compound, symmetry, case, method, remark, result, experimental value
ScZrN, P-6m2, -, MS1, -, formation enthalpy -1.3 eV per atom, -
B4P2BiSb, P-4m2, -, r2SCAN, -, calculated energy gap 0.3 eV, -
Ag2HgGeSSe3, Cm, +1% biaxial strain in the (001) plane, LDA, without LO-TO splitting, highest-frequency Γ mode without LO–TO splitting 340 cm^-1, -
KAg2PO4, I-42m, -, SevenNet-l3i5 (machine-learned potential), without LO-TO splitting, highest-frequency Γ mode without LO–TO splitting 903 cm^-1, -
LiCaIrH6, F-43m, -, PBEsol, -, formation enthalpy -0.6 eV per atom, -
RuNi2Ag, R-3m, -, PBEsol, -, V/N 13 Å³ per atom, -
Li2HgSnTe4, I-42m, -, HSE06, -, calculated energy gap 1.2 eV, -
BaAgZn2Ga, Imm2, at 4 GPa, PBEsol, without LO-TO splitting, highest-frequency Γ mode without LO–TO splitting 198 cm^-1, -
CdZn4S5, R3m, -, HISS, -, calculated energy gap 3.3 eV, "CdZn4S5 (alloy, F-43m): band gap 3.25 eV (film, 190 nm, optical absorption)"
Ba2LaNbO6, R-3, "+1.6% biaxial strain in (0001), no Poisson relaxation", r2SCAN+rVV10, -, calculated energy gap 3.6 eV, -
ordered Mg0.75Hg0.25S, Cmmm, under +5.4% shear between [100] and [010], PBEsol, doubtful: the gap is so narrow that the bands may be crossed or inverted, calculated energy gap 0.1 eV, -
CoAgTe4, P2/m, pressure: 1 GPa, PET-OMAD-S (machine-learned potential), -, lowest zone-center optical phonon frequency (negative if imaginary) 62.55 cm^-1, -
YSc3Al2N6, P2/m, -, PBEsol, -, θD from elastic constants 843.3 K, -
Hf3S4Se2, Cm, -, HSE06, doubtful, average electron effective mass 0.57 m0, -
Y2AlC, R-3m, -, LDA, -, V/N 20 Å³ per atom, -
HfZn3, Pm-3m, on the lattice of NbZn3, r2SCAN, -, DOS within ~0.2 eV of EF 0.542 states/eV per atom; average electron speed at the Fermi level 5.298 10⁵ m/s, -
Be2HgZnSe4, Cm, -, MACE-MPA-0 (machine-learned potential), -, compression modulus 63 GPa, -
Ba3SrTa2O9, P-3m1, "+2.4% biaxial strain in (10-10), no Poisson relaxation", HISS, -, calculated energy gap 5.8 eV, -
Sr2PdCu, R3m, -, PBEsol, -, formation enthalpy -0.3 eV per atom, -
Heusler Co2FeSn, Fm-3m, -, rMS-RPBEl, -, DOS within ~0.2 eV of EF 0.344 states/eV per atom; average electron speed at the Fermi level 5.167 10⁵ m/s; spin polarization near the Fermi level -11.21 %; maximum site-projected spin moment 3.097 μB, -
RbScTe2, R-3m, -, PET-MAD-S 1.6 (machine-learned potential), -, compression modulus 32 GPa, -
Cu3ZnGa2, P4/mmm, cell parameters taken from Ir3ZnGa2, SCAN, -, calculated energy gap 0.0 eV, -
Y2AlN3, Immm, "+2.4% biaxial strain in (010), no Poisson relaxation", r2SCAN, -, average nearest-neighbor distance ⟨dNN⟩ 2.284 Å; min. N–1NN distance 2.230 Å; maximum first-shell bond length around nitrogen 2.509 Å, -
Ge2In2Te5, P-3m1, -, HISS, -, calculated energy gap 0.0 eV, -
Rh3Sb, I4/mmm, -, PET-OMat-S (machine-learned potential), -, c44 78.75 GPa; Poisson's ratio (Voigt–Reuss–Hill average) 0.375; polycrystalline longitudinal sound velocity 4.802 km/s; shear sound speed (polycrystalline) 2.148 km/s; θD from elastic constants 289.6 K, -
Mo4Cu3Pt, Cmm2, -, r2SCAN, -, V/N 14 Å³ per atom, -
HgCN2, P2_1/c, -, HSE06+BSE, -, binding energy of the lowest zero-momentum exciton 0.536 eV; index of refraction at 589 nm (excitons included) 2.287, -
KCuO, I4/mmm, -, PBEsol, -, lowest zone-center optical phonon frequency (negative if imaginary) 59.62 cm^-1, -
In6LuScO2, Fm-3m, -, MACE-MPA-0 (machine-learned potential), -, lowest zone-center optical phonon frequency (negative if imaginary) -232.1 cm^-1, -
Pb4MgSe5, R-3m, -, HSE06, -, average electron effective mass 0.23 m0, -
Zr2ZnAl3, R-3m, -, HISS, -, DOS within ~0.2 eV of EF 0.338 states/eV per atom, -
Co3Al2Ge2, Immm, -0.5% (100) biaxial strain, CHGNet 0.3.0 (machine-learned potential), -, lowest zone-center optical phonon frequency (negative if imaginary) 63.76 cm^-1, -